{"formula": "GeSiCSn", "sg": "R3m", "xc": "DFT-PBEsol", "volume per atom [Å^3/atom]": 18.4}
{"formula": "Cs2CuAuI6", "sg": "I4/mmm", "xc": "DFT-HSE06", "volume per atom [Å^3/atom]": 43.3}
{"formula": "ZrTaNb", "sg": "I4mm", "xc": "r2SCAN-L", "volume per atom [Å^3/atom]": 19.8}
{"formula": "Pb2SnS2Te", "sg": "P-3m1", "xc": "DFT (LDA)", "volume per atom [Å^3/atom]": 26.4}
{"formula": "Mn3HgS3Te", "sg": "Pmm2", "xc": "SevenNet-0 (machine-learned potential)", "remark": "not the ground state", "volume per atom [Å^3/atom]": 25.5}
{"formula": "L12 MnNi3", "case": "+1.6% equibiaxial strain in (001)", "xc": "HSE12s", "remark": "doubtful", "volume per atom [Å^3/atom]": 12.5, "expt.": "unstrained MnNi3 (Pm-3m): volume = 11.60 Å³/atom (diffraction)"}
{"formula": "Rb2AcYTe3S", "sg": "Pm", "xc": "DFT-r2SCAN", "volume per atom [Å^3/atom]": 38.4}
{"formula": "VCu", "sg": "P4/mmm", "xc": "TM", "volume per atom [Å^3/atom]": 12.2}
{"formula": "TlCdRhI6", "sg": "P312", "xc": "DFT-r2SCAN", "volume per atom [Å^3/atom]": 39.5}
{"formula": "ordered PbGe0.25Sn0.75", "sg": "P2", "xc": "r2SCAN+rVV10", "volume per atom [Å^3/atom]": 36.2}
{"formula": "Fe4PdPt3", "sg": "I4/mmm", "xc": "PET-OMat-S (machine-learned potential)", "volume per atom [Å^3/atom]": 13.9}
{"formula": "Al3B2As4Sb", "sg": "R3m", "xc": "DFT-PBEsol", "volume per atom [Å^3/atom]": 20.0}
{"formula": "MoSe3", "sg": "Im-3", "xc": "DFT-HSE06", "volume per atom [Å^3/atom]": 21.2}
{"formula": "Cd2Hg4SOTe4", "sg": "C2", "xc": "DFT-PBEsol", "volume per atom [Å^3/atom]": 29.0}
{"formula": "cubic CdSe", "sg": "F-43m", "xc": "Stillinger-Weber (force field)", "volume per atom [Å^3/atom]": 27.7, "expt.": "CdSe (P63mc): volume = 28.05 Å³/atom (diffraction)"}
{"formula": "BaSrPBr", "sg": "R3m", "xc": "PET-MAD-S 1.6 (machine-learned potential)", "volume per atom [Å^3/atom]": 34.6}